crystal, space group, experiment, method, remark, computed VBM–CBM gap [eV]
BiSb7Te12, "R3m, no. 160", -, HSE03, "doubtful: the step to a band edge, which was taken from another method's bands, may not hold here", 0.00
γ-GaSe, R3m, band gap = 2.0 eV, PBE0@PBE, -, 1.90